DFT results

Crystal; Space group; System; Theory; Remark; Result; expt.
RbLi2F3; I4/mmm; -; DFT-PBEsol; -; mean electron effective mass 0.56 electron masses; -
AlTa2Hf2C3; P63/mmc, #194; Zr(Hf) defect, 25% Zr-doped; r2SCAN+SOC; -; density of states within about 0.4 eV of the Fermi level 0.245 states/eV per atom; -
scheelite-type calcium molybdate; -; P(O) defect, 1 out of 16; DFT-PBEsol; -; substitution energy 6.4 eV; -
BaRh3B2; P6/mmm; Ni substituting for Rh, 1 in 18; HISS; -; density of states within about 0.4 eV of the Fermi level 0.199 states/eV per atom; -
Sc4As3Te; P63/mmc; Ni substituting for As (site 1 of 2), 1 in 18; r2SCAN+rVV10; -; density of states within about 0.4 eV of the Fermi level 0.361 states/eV per atom; -
AgGa2Al5; C2/m; Cu substituting for Ag, 1 in 4; HSE12s; -; density of states within about 0.4 eV of the Fermi level 0.303 states/eV per atom; -
IrTaCa; P4/nmm, #129; -; PET-OMAD-S (machine-learned potential); -; volume 23 Å³ per atom; -
Ag5F3Br2; C2/m; (100) surface, 20.6 Å film; DFT-HSE06; -; computed smallest direct gap 1.241 eV; -
Ag6Au2Mn(100); C2/m, #12; 11.7-Å-thick slab; DFT-r2SCAN; -; net magnetic moment 0.5 μB per atom; -
Sn2Cd2PSb3; C2, #5; In(Sn) defect, 1 out of 8; DFT (LDA); doubtful: it includes the strain energy of another functional's geometry; substitution energy 0.0 eV; -
YbVO3; Pnma; (001) surface, 7.8 Å film; DFT-r2SCAN; 4f moments left out; net magnetic moment 0.2 μB per atom; -
Li2CsH3O3; P21/m, #11; P(O) defect (site 2 of 3), 16.7% P-doped; DFT-HSE06; -; "lattice constant a 8.206 Å; lattice constant b 5.283 Å; lattice constant c 6.725 Å; mean distance from the doped site to its nearest neighbour 1.427 Å; change in volume per atom 23.55 %"; -
GaTa2C; R3m, #160; Zn(Ga) defect, 25% Zn-doped; DFT-HSE06; -; density of states within about 0.4 eV of the Fermi level 0.237 states/eV per atom; -
Ni2RhScB; P4/mmm, #123; V(Rh)⁰ defect, 30-atom supercell, referenced to the pure elements; DFT-r2SCAN; -; formation energy 0.0 eV; -
m-lanthanum niobate; -; Lu(Nb) defect, 1 out of 4; DFT-r2SCAN; -; "net spin moment of the cell 2 μB; largest spin moment on one atom 0.692 μB"; -
MgZn2S2Se; Imm2; (100) surface, 7.8 Å film; r2SCAN+D3(BJ); -; electron affinity 3.2 eV; -
SnIn3; P4/mmm, #123; V(Sn)⁰ defect, supercell of 32 atoms, under indium-rich conditions; DFT (LDA); doubtful; formation energy 0.4 eV; -
NiCoHf2Si2Ge2; Pm, #6; -; DFT-HSE06; -; volume 15 Å³ per atom; -
CaPS3; -; Ge substituting for P in a sheet, 1 in 6; N12-SX; doubtful: the cell's symmetry or starting geometry may have kept it from a lower structure; ionization potential 7.3 eV; -
Hg2V6N; P4/mmm, #123; -; DFT-r2SCAN; -; density of states within about 0.4 eV of the Fermi level 0.913 states/eV per atom; -
NiPdPt2Fe2; Cm, #8; -; SevenNet-l3i5 (machine-learned potential); without LO-TO splitting; highest zone-center phonon frequency 217 cm⁻¹; -
Sn2Au3Yb2; C2/m, #12; V(Sn)⁰ defect (13-fold site), 42-atom supercell, referenced to the pure elements; SOGGA; doubtful: it includes the strain energy of another functional's geometry; formation energy 2.1 eV; -
zirconium oxide; -; thin (110)-oriented layer, roughly 7 Å in thickness, outermost O sites occupied by Se; mBEEF; -; ionization potential 4.9 eV; -
Zn3Rh2Ca4(100); C2/m, #12; 14.5-Å-thick slab; SG4; doubtful: it includes the strain energy of another functional's geometry; surface energy 0.6 J/m²; -
Ni7PtCo2Fe2; P4/mmm, #123; Pb(Pt) defect, 1 out of 4; DFT-r2SCAN; -; substitution energy 1.2 eV; -
alpha-zinc orthovanadate; -; -; DFT-r2SCAN; -; "lattice constant a 6.052 Å; lattice constant b 11.54 Å; lattice constant c 8.245 Å"; a = 6.114, b = 11.53, c = 8.301 Å (powder X-ray diffraction, on the paper's own axes)
Ru2CuNi2Co2; Pm, #6; -; DFT-PBEsol; -; "density of states within about 0.4 eV of the Fermi level 1.341 states/eV per atom; spin polarisation near the Fermi level -1.48 %; largest spin moment on one atom 1.694 μB; energy of mixing from Co2Ni2Cu3 and Co2Ni2Ru3 in the R3m structure 62.33 meV/atom"; -
Al5InPAs5; P3m1, #156; -; r2SCANh; -; "computed widest gap near the Fermi level 1.898 eV; computed gap between filled and empty levels 1.898 eV"; -
Sn2ZnBa; C2/c, #15; Au(Zn) defect, 1 out of 8; MVS; -; density of states within about 0.4 eV of the Fermi level 0.247 states/eV per atom; -
ilmenite cadmium metastannate; -; F(O) defect, 1 out of 24; DFT-PBEsol; -; "computed widest gap near the Fermi level 0.897 eV; computed gap between filled and empty levels 0.000 eV"; undoped CdSnO3 (ilmenite, R-3): band gap 3.07 eV
spinel GeCu2O4; I41/amd; Si substituting for Ge, 1 in 4; DFT-r2SCAN; -; "net spin moment of the cell 0.000 μB; largest spin moment on one atom 0.690 μB"; -
ordered PbSe0.8Te0.2(110); I4/mmm, #139; 12.4-Å-thick slab; DFT-PBEsol; -; electron affinity 3.7 eV; -